Computed values

Task: estimate the r2SCAN+rVV10 with HSE06 band edges result for Ba3SiO5(110) covered by SnO(001).
Answer: Ev(film) - Ev(substrate) 2.03 eV and Ec(film) - Ec(substrate) -2.67 eV

Q: What does r2SCAN+rVV10 give for I4/mmm In(101) on I4/mcm SrS2(112) (remark: this method failed a lab check: work of separation)?
A: The work of separation W_sep is 0.657 J/m2.

Task: estimate the r2SCAN+rVV10 result for Fm-3m Cu(111) on R-3m YOF(0001) (remark: this method failed a lab check: work of separation).
Answer: work of separation W_sep 0.470 J/m2

Q: What does r2SCAN+rVV10 with HSE06 band edges give for Fe(110) on a Sc2Si2O7(010) substrate (remark: this method failed a lab check: a barrier's change between two metals on one substrate)?
A: The electron injection barrier is 2.00 eV and the hole injection barrier is 4.38 eV.

Task: estimate the r2SCAN result for La5Si3 in contact with Si(111).
Answer: specific interfacial energy 0.145 J/m2

Q: What does r2SCAN+rVV10 give for 1L SnO in contact with TiSe2?
A: The unrelaxed work of separation W_sep is 0.237 J/m2, the interfacial spacing is 3.53 Å, the WF of the contact is 5.52 eV and the vacuum level shift on adding the 2D layer is -0.356 eV.

Task: estimate the r2SCAN result for W3O7 (space group #143).
Answer: ρ 9.72 g/cm3, energy relative to the most stable decomposition products 78 meV/atom, crystal binding energy relative to isolated atoms 6.50 eV per atom and N(EF) 0.29 per eV per atom

Task: estimate the r2SCAN+rVV10 with HSE06 band edges result for InGaN2(100) [wurtzite (11-20)] covered by InN(10-10), lattice match 3.
Answer: Ev(film) - Ev(substrate) -0.177 eV and Ec(film) - Ec(substrate) -1.09 eV

Task: estimate the r2SCAN+rVV10 result for bilayer NiS2 (remark: this method failed a lab check: work of separation).
Answer: ideal work of separation 0.445 J/m2

Q: What does r2SCAN+rVV10 give for cubic CdSe(110) covered by Rb2PbCl6(110)?
A: The work of separation W_sep is 0.380 J/m2, the minimum interfacial distance is 2.24 Å and the dipole-induced potential shift at the interface is 0.00220 eV.

Task: estimate the r2SCAN+rVV10 with HSE06 band edges result for Ca5P3O12F(0001) covered by CaO2H2(0001).
Answer: Ev(film) - Ev(substrate) -0.147 eV and Ec(film) - Ec(substrate) -1.55 eV

Task: estimate the a dielectric-dependent hybrid with spin–orbit coupling result for AgNbO3/SrSnO3, coherently strained to (001)-oriented GdScO3.
Answer: Ev(first layer) - Ev(second layer) 1.39 eV, calculated band gap of the first layer 2.27 eV and calculated band gap of the second layer 4.50 eV

Task: estimate the r2SCAN+rVV10 with HSE06 band edges result for P42/mnm SnO2(101) on Pmc21 ScAlN2(100) [wurtzite (11-20)], fit 3.
Answer: Ev(film) - Ev(substrate) -0.822 eV and Ec(film) - Ec(substrate) -2.18 eV

Q: What does r2SCAN with HSE06 band edges give for AuGa2 in contact with ZnS(110) (remark: this method failed a lab check: a barrier's change between two contacts on one III–V crystal; this method failed a lab check: a barrier's change between two nitrides or other such compounds on Si or Ge)?
A: The electron injection barrier is 1.31 eV and the hole injection barrier is 2.05 eV.

Q: What does r2SCAN+rVV10 give for SrZn2P2(0001) covered by InP(111)B?
A: The work of separation W_sep is 1.17 J/m2, the minimum interfacial distance is 2.36 Å and the dipole-induced potential shift at the interface is -0.390 eV.

Q: What does r2SCAN give for Pd3Al on amorphous HfO2 (remark: a learned potential made the glass; this method failed a lab check: effective work function on HfO₂)?
A: The effective work function (EWF) is 4.40 eV.

Task: estimate the r2SCAN+rVV10 with HSE06 band edges result for monolayer TiNBr stacked on monolayer CdPSe3.
Answer: Ec(top layer) - Ec(bottom layer) -1.48 eV

Q: What does r2SCAN+rVV10 with HSE06 band edges give for P4/nmm NdOCl(001) on F-43m GaP(100), fit 2 (remark: 4f levels left out)?
A: The Ev(film) - Ev(substrate) is -2.84 eV and the Ec(film) - Ec(substrate) is 0.888 eV.

Q: What does r2SCAN give for the Th6In2O (3 1 1) surface (space group #225)?
A: The vacuum work function is 3.07 eV.

Task: estimate the r2SCAN+rVV10 with HSE06 band edges result for PbTe(100) covered by RbF(100).
Answer: Ev(film) - Ev(substrate) -4.00 eV and Ec(film) - Ec(substrate) 3.36 eV

Task: estimate the r2SCAN+rVV10 with HSE06 band edges result for SnO2(100) covered by NdNbO4(110) (remark: 4f levels left out).
Answer: Ev(film) - Ev(substrate) 1.20 eV and Ec(film) - Ec(substrate) 3.53 eV

Task: estimate the r2SCAN+rVV10 with HSE06 band edges result for monoclinic HfO2(10-1) covered by CaZn2As2(10-11).
Answer: Ev(film) - Ev(substrate) 3.96 eV and Ec(film) - Ec(substrate) -0.487 eV

Q: What does r2SCAN give for Ba2TiO4 (space group #139)?
A: The cell volume per atom is 15.3 A^3/atom.
Experiment gives Ba2TiO4 (P21/c) a volume of 17.65 Å³/atom (diffraction).

Q: What does r2SCAN+rVV10 give for Fm-3m SrF2(110) on Pnma MoO3(100), fit 2?
A: The work of separation W_sep is 0.238 J/m2, the minimum interfacial distance is 2.71 Å and the dipole-induced potential shift at the interface is 0.161 eV.